Computed values

According to DFT (PBEsol), BeAg2SiTe2Se2 [C2] has a calculated energy gap of 1.00 eV. At the DFT (PBEsol) level, a vanadium dopant on a Si site (site 2 of 2) in coesite (silicon(IV) oxide) (1 in 8) shows a calculated energy gap between occupied and unoccupied states of 0.058 eV. According to SevenNet-l3i5 (machine-learned potential), W3Cu2Al4 [C2/m] has an E$_{f}$ of -0.06 eV per atom. According to HSE06 hybrid DFT, a Fe dopant on a Ti site in HfTiInN (hafnium titanium indium nitride) [P-3m1] (1 in 8) has an electronic DOS in a window of about ±0.4 eV centered on the Fermi energy of 0.285 states/eV per atom, a DOS spin polarization near E$_{F}$ of 2.00 %, a net spin magnetization integrated over the cell of 3.069 μB and a maximum site-projected spin moment of 3.122 μB. At the HSE06 hybrid DFT level, Pb substituting for Ge in CaB2GeO6 [R-3] (1 in 4) shows a calculated largest energy gap near the Fermi level of 4.840 eV and a calculated energy gap between occupied and unoccupied states of 4.840 eV. According to r2SCAN meta-GGA, HfVTa2Ge2 [I4mm] has an electronic DOS in a window of about ±0.4 eV centered on the Fermi energy of 0.496 states/eV per atom, a VRH shear modulus G of 49.42 GPa, an aggregate Young's modulus Y (VRH) of 134.9 GPa, a C$_{11}$ of 203.2 GPa, a C$_{12}$ of 182.2 GPa and a C$_{13}$ of 101.5 GPa. According to MS1, an Au dopant on a W site in strontium tungsten oxide [C2/c] (1 in 4) has a net spin magnetization integrated over the cell of 3.001 μB and a maximum site-projected spin moment of 0.629 μB. At the DFT (PBEsol) level, a Co dopant on a Ga site in AgCd$_{2}$GaS$_{4}$ (silver cadmium gallium sulfide) [Pmn2$_{1}$] (1 in 4) (remark: doubtful: the moment doesn't fit the electron count, so bands are partly filled on this k-mesh) shows a net spin magnetization integrated over the cell of 3.849 μB and a maximum site-projected spin moment of 2.283 μB. At the rVV10 level, an In dopant on a Si site in SiSSe [Cmmm] (1 in 8) shows a calculated largest energy gap near the Fermi level of 1.241 eV and a calculated energy gap between occupied and unoccupied states of 0.000 eV. According to AM05, CsRbTe$_{3}$ (cesium rubidium telluride) [Cmc2$_{1}$] (remark: doubtful: it includes the strain energy of another functional's geometry) has an E$_{f}$ of -0.82 eV per atom. At the DFT (PBEsol) level, TiMn2Al [Fm-3m] shows an electronic DOS in a window of about ±0.4 eV centered on the Fermi energy of 0.723 states/eV per atom, a DOS spin polarization near E$_{F}$ of -74.99 % and a maximum site-projected spin moment of 1.762 μB. At the HSE12s level, Mg substituting for In in ZrZnInAl [Pmmm] (1 in 8) shows an electronic DOS in a window of about ±0.4 eV centered on the Fermi energy of 0.240 states/eV per atom. According to r2SCAN meta-GGA, InGaCrAlO$_{6}$ [R3] has a total magnetic moment per atom of 0.30 μ_B/atom. According to r2SCAN meta-GGA, PdIr$_{2}$Si$_{2}$ (palladium iridium silicide) [C2/m] has an electronic DOS in a window of about ±0.4 eV centered on the Fermi energy of 0.423 states/eV per atom. According to HSE06 hybrid DFT, a P dopant on an As site (next to 1 Ga and 3 In) in In$_{5}$GaN$_{4}$As$_{2}$ [P1] (1 in 4) has an electronic DOS in a window of about ±0.4 eV centered on the Fermi energy of 0.038 states/eV per atom. According to BEEF-vdW, Mo$_{2}$S$_{3}$Se [P1] has a calculated energy gap of 0.99 eV. In experiments on Mo2S3Se (alloy, P63/mmc), the optical gap is 1.79 eV (1 layer, photoluminescence). At the HSE06 hybrid DFT level, a sheet of ZrSnPtS6 [Cm] (2 layers) shows a calculated energy gap of 2.10 eV. At the r2SCAN meta-GGA level, a neutral Mg vacancy (site 2 of 2) in SrMg6In6 [C2/m] (26-atom cell) shows an average outward displacement of the defect's nearest neighbors of -0.084 Å and a maximum host-atom displacement of 0.170 Å. According to HLE17, a Zr dopant on a Sc site (site 2 of 2) in LaYSc$_{6}$ intermetallic [P-6m2] (8.33% Zr) has an electronic DOS in a window of about ±0.4 eV centered on the Fermi energy of 1.904 states/eV per atom. At the WC level, a neutral Ni vacancy in Ni3Zn4 [P63/m] (28-atom cell) shows an electronic DOS in a window of about ±0.4 eV centered on the Fermi energy of 0.551 states/eV per atom. According to r2SCAN+D3(BJ), a (110)-oriented surface of HfTaAg intermetallic [P4/nmm] (14.4 Å film) has an electron work function of 4.48 eV. According to DFT (PBEsol), Zr4Pt2Pd2Al3Ga [Imm2] has an electronic DOS in a window of about ±0.4 eV centered on the Fermi energy of 0.575 states/eV per atom and an E$_{mix}$ (ref. Zr$_{2}$PtPdGa$_{2}$ and Zr$_{2}$PtPdAl$_{2}$, both P-6m2) of 2.390 meV per atom. At the r2SCAN meta-GGA level, Ca$_{2}$MnTaO$_{6}$ (calcium manganese tantalum oxide) [P2$_{1}$/m] shows a calculated largest energy gap near the Fermi level of 0.247 eV and a calculated energy gap between occupied and unoccupied states of 0.181 eV. At the r2SCAN meta-GGA level, Co4Pd5PtNi2 [P1] shows a total magnetic moment per atom of 0.96 μ_B/atom.